crystal; space group; system; theory; remark; result; experiment
intermetallic ZrNbRu2; P4/mmm; -; DFT-HSE06; -; theoretical energy band gap 0.00 eV; -
trigonal GeSb4Te7; -; uniaxial [11-20] strain of +1.5%, laterally clamped; DFT-HSE06; -; theoretical energy band gap 0.54 eV; GeSb4Te7 (amorphous): optical gap = 0.5 eV (film, optical transmission)
Ag; -; (110)-plane biaxial strain: +0.75%; DFT-r2SCAN; -; electrical resistivity at 300 K 1.8 micro-ohm cm; unstrained Ag (Fm-3m): resistivity = 1.62 μΩ cm (bulk)
copper silver mercury iodide (CuAgHgI4); I-4; -; SevenNet-l3i5 (machine-learned potential); -; incompressibility 9 GPa; -
NbOsAs; F-43m; -; revTPSS; -; volume 17.8 Å3/atom; -
ordered Ga0.2Al0.8As; I-4m2; -; DFT-PBEsol; -; total (electronic + ionic) dielectric constant 12.3; -
intermetallic ScPtCuIn; F-43m; -; DFT-PBEsol; -; incompressibility 136 GPa; -
K2Mg2SbBi; P4mm; -; DFT-PBEsol; doubtful; "average electronic part of the relative permittivity 8.862; direction-averaged lattice contribution to the thermal conductivity at room temperature 2.398 W m⁻¹ K⁻¹; lattice thermal conductivity perpendicular to the c axis at room temperature 3.141 W m⁻¹ K⁻¹; lattice contribution to the c-axis thermal conductivity at room temperature 0.912 W m⁻¹ K⁻¹; isotopically pure lattice thermal conductivity κ_pure at room temperature, averaged over x, y and z 2.437 W m⁻¹ K⁻¹; mean long-wavelength refractive index 2.977"; -
BaLaZn3In; P3m1; -; HSE03; -; minimum optical phonon frequency ω_min at the Γ point (imaginary modes negative) 41.31 cm^-1; -
intermetallic Ca4Fe; Pm-3m; -; DFT-PBEsol; without LO-TO splitting; highest Γ-point phonon frequency 214 cm^-1; -
lead tin sulfide (Pb3SnS4); Amm2; (001)-plane biaxial strain: -0.8%; LDA (VWN); -; theoretical energy band gap 0.55 eV; -
Ga2Ag2SSe3; R3m; -; optB86b-vdW; -; density of states N(E) averaged over approximately EF ± 0.2 eV 0.647 states/eV per atom; -
LiCaRuGa3; R3m; -; DFT-PBEsol; -; ΔHf -0.38 eV/atom; -
CdPb2S2Se; P3m1; -; DFT-HSE06; -; ΔHf -0.58 eV/atom; -
Ca2SiO4; P21/m; -; DFT (LDA); doubtful; "longitudinal wave velocity of the polycrystalline aggregate 7.396 km/s; transverse sound velocity vt of the polycrystalline aggregate 3.467 km/s; θD from elastic constants 501.5 K"; -
Fe2NiSi; Imm2; -; DFT-HSE06; -; theoretical energy band gap 0.00 eV; -
scandium gold zinc silicide (Sc2AuZnSi2); P-6m2; -; WC; -; density of states N(E) averaged over approximately EF ± 0.2 eV 0.558 states/eV per atom; -
anti-ThCr2Si2-type BiGd2O2; -; ε_biax = +2% in the (001) plane, all other strains zero; DFT-PBEsol; -; minimum optical phonon frequency ω_min at the Γ point (imaginary modes negative) 49.77 cm^-1; -
intermetallic IrRuCuAl; F-43m; -; DFT-PBEsol; -; θD from elastic constants 421.8 K; -
SrOBr; C2/m; on the lattice of CaOBr; HSE06+D3; -; theoretical minimum vertical band gap 5.048 eV; -
SnHf2S3Se3; P3m1; -; vdW-DF-C09; -; volume 22.9 Å3/atom; -
strontium magnesium selenide (SrMgSe2); R-3m; (0001)-plane biaxial strain: +0.5%; SCAN; -; theoretical minimum vertical band gap 2.955 eV; -
Sc3Au2Rh; P4/mmm; -; DFT-r2SCAN; -; theoretical energy band gap 0.00 eV; -
wurtzite CdTe; -; -1% uniaxial strain parallel to [0001]; optB88-vdW; -; volume 36.4 Å3/atom; unstrained CdTe (F-43m): volume = 34.01 Å³/atom (diffraction)